compound	space group	method	result	measured
RbLi2PSe4	I-42m, #121	HSE06	computed E_g^dir 2.43 eV; computed band gap in the presence of spin-orbit coupling 2.37 eV	-
Eu3WO6(BO3)	P63, #173	r²SCAN	mean atomic volume 12.3 A^3/atom	Eu3WO6(BO3) (P3): volume 12.32 Å³/atom (diffraction)
VMnRh4Ga2	P4/mmm	r²SCAN	mean atomic volume 13.7 A^3/atom	-
C7H8ClN3O4	Cc, #9	r²SCAN+rVV10	incompressibility 15 GPa	-
BiMgS2Cl	C2/m, #12	r²SCAN	hole eff. mass (b direction) 1.1 m0; hole effective mass m_h* at 7° to the [10−1] axis 1.5 m0; hole effective mass m_h* at 9° to the [101] axis 2.1 m0	-
Ba2AcRhO6	C2/m, #12	r²SCAN	magnetisation μ_0M 0.14 T; spin polarisation at the Fermi level -100 %	-
MgNiFe4O8	R3m, #160	r²SCAN+U	number of electrons in occupied 3d states per Ni atom 8.2; centroid of the occupied Ni 3d PDOS (E_VBM = 0) -2.57 eV; number of electrons in occupied 3d states per Fe atom 5.7; centroid of the occupied Fe 3d PDOS (E_VBM = 0) -5.98 eV; number of electrons in occupied 2p states per O atom 5.2; centroid of the occupied O 2p PDOS (E_VBM = 0) -3.19 eV	-
C10H12O3	P-1	r²SCAN+rVV10	computed band-gap energy 3.74 eV	-
antiperovskite Ca3TlN	-	r²SCAN	main component V_zz of the EFG tensor at Ca -8.42 ×10²¹ V/m²; asymmetry parameter of the electric field gradient at Ca 0.00; size of the Ca NMR quadrupolar coupling C_Q 8.31 MHz; highest nuclear quadrupole resonance frequency of calcium 1.78 MHz; main component V_zz of the EFG tensor at Tl 0.00 ×10²¹ V/m²; main component V_zz of the EFG tensor at N 0.00 ×10²¹ V/m²	-
Sc3Ni4Zn2	C2/m, #12	r²SCAN	nearest-neighbour spacing d(Ni–Ni) 2.37 angstrom; first-neighbor distance r(Ni–Zn) 2.41 angstrom; first-neighbor distance r(Sc–Ni) 2.56 angstrom	-
DyMoO4Cl	C2/m, #12	r²SCAN	E_f -2.75 eV per atom	-
AcIr3Ge2	P6/mmm, #191	r²SCAN	small-sphere absorption in water over the 400–700 nm range 20 μm²/μm³; small-sphere absorption in water over the 700–1350 nm range 2.8 μm²/μm³	-
ordered TiTe1.5Se0.5	P-3m1, #164	r²SCAN+rVV10	computed band-gap energy 0.00 eV	-
YAu2ZnGa	I-4m2	r²SCAN	L* 80; CIELAB a* 6; b* 6; CIELAB chroma C* 9	-
Ca3ZrNb2N6	C2/m, #12	HSE06	computed band-gap energy 0.00 eV	-
ScHfRuCu	P4mm, #99	r²SCAN	size of the Hf NMR quadrupolar coupling C_Q 390 MHz; highest nuclear quadrupole resonance frequency of hafnium 83.6 MHz; main component V_zz of the EFG tensor at Ru 4.02 ×10²¹ V/m²; asymmetry parameter of the electric field gradient at Ru 0.00; size of the Ru NMR quadrupolar coupling C_Q 44.7 MHz; highest nuclear quadrupole resonance frequency of ruthenium 13.4 MHz	-